[HSE06+D3(BJ)] Zr₂I₄BrCl [Pm, monoclinic], under 1.5 GPa pressure: calculated smallest direct gap = 0.954 eV
[EAM (force field)] Ni₄Ta₃ [I4/mmm, tetragonal], (110) biaxial strain, ε = -0.8% (remark: doubtful: it relaxed to a cell whose proportions differ from the given one's by over 8%): strain energy = 1.570 meV atom⁻¹, average in-plane normal stress (+ tensile, − compressive) = -2.358 GPa
[AM05] 4H-Ag: electronic density of states near the Fermi level (within about 0.2 eV) = 0.278 states/eV per atom, Fermi-surface average of vF = 13.56 10⁵ m/s
[r2SCAN] GaSrSiH [P3m1, trigonal], (10-10) biaxial strain, ε = -2.4%: calculated smallest direct gap = 1.329 eV
[HSE06] CuGeSiP₃ [Cm, monoclinic], Cm atomic arrangement with 57% mixed pairs (remark: doubtful: it includes the strain energy of another functional's geometry): enthalpy of formation = -0.13 eV per atom
[HSE06+D3] AuAgCl₄ [C2/m, monoclinic], +4.5% [001] uniaxial strain: calculated band gap Eg = 1.87 eV
[PBEsol] cubic Laves phase Al₂U: total magnetic moment per atom = 0.74 μ_B/atom
[HSE06] InAl4AsPSb3 [P1], P1 order with 80% unlike pairs: total energy with respect to the Cm-ordered phase = -0.615 meV atom⁻¹
[SevenNet-l3i5 (machine-learned potential)] Al₂Pd [Fm-3m, cubic], (110) biaxial strain, ε = -1.5%: strain energy = 2.223 meV atom⁻¹, average in-plane normal stress (+ tensile, − compressive) = -1.538 GPa
[PBEsol] Ga₄As₃Bi [P-43m, cubic], [001]–[110] shear strain: +3% (remark: doubtful: the k-mesh, or the interpolation on it, may be too coarse): strain energy = 2.635 meV atom⁻¹, σ_shear = 1.218 GPa
[PBEsol] V4N3 [R-3m]: volume = 9.3 Å3/atom
[HSE06] ilmenite NiTiO3 [R-3]: volume = 10.1 Å3/atom [experiment: volume = 10.11 Å³/atom (diffraction)]
[PET-OMat-S (machine-learned potential)] Y₃GeN [Pm-3m, cubic]: longitudinal acoustic velocity (polycrystalline average) = 5.413 km s⁻¹, vt (polycrystal) = 3.130 km s⁻¹, Debye characteristic temperature from elastic data = 375.2 K
[PBEsol] CuCoRu₂Al₄ [Amm2, orthorhombic]: electronic density of states near the Fermi level (within about 0.2 eV) = 0.305 states/eV per atom, spin polarization near the Fermi level = -1.75 %, highest spin moment of any atom = 0.181 Bohr magnetons
[PBEsol] CrNaCs₂F₆ [Fm-3m, cubic]: total magnetic moment per atom = 0.30 μ_B/atom
[PBEsol] Mn2MoN [R3m], -1% biaxial strain in the (11-20) plane: calculated band gap Eg = 0.00 eV